First-principles data

| Crystal | Space group | Case | experiment | Theory | Remark | Result |
|---|---|---|---|---|---|---|
| rhombohedral Sr3Be3SbAs2H3 | No. 146 | - | - | PBEsol | - | bulk elastic modulus 60 GPa |
| SrCa2Ni3Si6 | C2/m | - | - | rVV10 | doubtful: it includes the strain energy of another functional's geometry | formation enthalpy -0.49 eV per atom |
| tetragonal TaNbSi2As2 | No. 99 | - | - | PET-OMat-S (machine-learned potential) | - | Hill shear modulus 102.0 GPa; modulus of elasticity (Hill average) 251.8 GPa; C11 265.4 GPa; C12 110.8 GPa; C13 89.61 GPa; C33 313.6 GPa |
| tetragonal YTiHfIr2 | No. 119 | - | - | PBEsol+SOC | - | D(E) averaged from about 0.2 eV below to about 0.2 eV above E_F 0.915 states/eV per atom |
| tetragonal NiPtB2 | No. 119 | pressurized to 4.5 GPa | - | HISS+SOC | - | D(E) averaged from about 0.2 eV below to about 0.2 eV above E_F 0.089 states/eV per atom |
| ZnTe | - | -1.2% [110] uniaxial strain | unstrained ZnTe (F-43m): volume = 28.08 Å³/atom (diffraction) | Stillinger-Weber (force field) | - | atomic volume 28.3 Å³ per atom |
| monoclinic SnGeSi6 | No. 8 | - | - | r2SCAN+rVV10 | - | atomic volume 21.9 Å³ per atom |
| tetragonal AgPtCu | No. 129 | - | - | HSE06 | - | bulk elastic modulus 146 GPa |
| rhombohedral CsRb2LuI6 | No. 146 | - | - | HSE06 | doubtful: it includes the strain energy of another functional's geometry | formation enthalpy -1.69 eV per atom |
| 2H-WSe2 | - | under +2.4% shear between [11-20] and [1-100] | - | PET-OMAD-S+D3(BJ) (machine-learned potential) | - | minimum optical phonon frequency ω_min at the Γ point (imaginary modes negative) 28.29 cm^-1 |
| tetragonal Hf3S2 | No. 139 | - | - | r2SCAN | doubtful: it includes the strain energy of another functional's geometry | formation enthalpy -1.28 eV per atom |
| tetragonal WTi2Pt | No. 123 | - | - | PET-OMAD-S (machine-learned potential) | - | bulk elastic modulus 192 GPa |
| double perovskite Ba2ScTaO6 | - | - | - | MACE-MPA-0 (machine-learned potential) | - | atomic volume 14.4 Å³ per atom |
| tetragonal Mg4AuAl | No. 97 | - | - | r2SCAN | - | mass per unit volume 4.400 g cm⁻³; average nearest-neighbor distance 2.792 Å; average nearest-neighbor distance at the 10-coordinate Au site 2.819 Å |
| akimotoite (MgSiO3) | R-3 | -0.75% uniaxial strain along [1-100] | - | PET-MAD-S 1.6 (machine-learned potential) | - | ΔE vs. the undeformed cell 0.596 meV/atom; tension-positive uniaxial stress -2.932 GPa |
| Rb2AuI | R-3m | - | - | revM11 | - | computed lowest direct bandgap 7.405 eV |